Task: estimate the BLYP result for tetragonal ZnAu2Sc2Al3 in No. 115 (remark: doubtful: it includes the strain energy of another functional's geometry).
Answer: formation energy -0.5 eV per atom

Task: estimate the GGA-PBEsol result for Al3NPAs in P3m1.
Answer: average volume per atom 18 A^3/atom

Task: estimate the r2SCAN+SOC result for monoclinic Sr2Ca2Cd2P2BiSb in No. 8.
Answer: computed band gap E_g 0.6 eV

Task: estimate the PET-OMat-S (machine-learned potential) result for tetragonal WCr3Sb8 in No. 89 (-2.4% equibiaxial strain in (110)) (remark: without LO-TO splitting).
Answer: highest optical phonon frequency at Γ 280 cm^-1

Task: estimate the r²SCAN result for MgCdSi2As4 in I-4.
Answer: bulk modulus K 68 GPa

Q: What does mBEEF give for tetragonal Dy2AsO2 in No. 139 (constrained to the Sc2AsO2 lattice)?
A: The net magnetic moment μ is 2.0 Bohr magnetons per atom.

Task: estimate the SevenNet-l3i5 (machine-learned potential) result for BaCdAu2Zn in F222 (remark: without LO-TO splitting).
Answer: highest optical phonon frequency at Γ 111 cm^-1

Q: What does GGA-PBEsol give for orthorhombic In4Cu2SbAsTe4 in No. 21?
A: The formation energy is -0.2 eV per atom.

Q: What does HSE give for orthorhombic Al2Ag3La in No. 65?
A: The near-Fermi-level density of states (DOS, window half-width ≈ 0.2 eV) is 0.384 states/eV per atom.

Q: What does r²SCAN give for La2Ni3PdAs4 in C222?
A: The near-Fermi-level density of states (DOS, window half-width ≈ 0.4 eV) is 0.470 states/eV per atom and the highest Γ-point phonon frequency of the simulation cell is 234.9 cm^-1.

Task: estimate the PBEsol+DMFT result for tetragonal Ga2Mn2YC in No. 123 (-3% axial strain in the [100] direction).
Answer: largest lasting magnetic moment of any d shell in the paramagnetic regime 1.476 Bohr magnetons, maximum short-time (τ = 0) d-shell moment 2.383 Bohr magnetons and m*/m_band 2.772

Task: estimate the r²SCAN result for trigonal Al2W3Ti3C4 in No. 164.
Answer: average volume per atom 12 A^3/atom

Task: estimate the r²SCAN result for Ca2SrZr2O7 in I4/mmm.
Answer: computed band gap E_g 3.6 eV

Q: What does HSE give for orthorhombic calcium orthostannate (Ca2SnO4) in No. 55 (pressurized to 6 GPa)?
A: The average volume per atom is 12 A^3/atom.
In experiments on Ca2SnO4 (Pbam) at ambient pressure, the volume is 13.02 Å³/atom (diffraction).

Task: estimate the HSE result for hexagonal SnPt2Sc in No. 194.
Answer: near-Fermi-level density of states (DOS, window half-width ≈ 0.2 eV) 0.297 states/eV per atom

Task: estimate the rVV10 result for TiSnS2Te2 in P3m1.
Answer: lowest ω_opt(Γ) (< 0 if imaginary) 16.45 cm^-1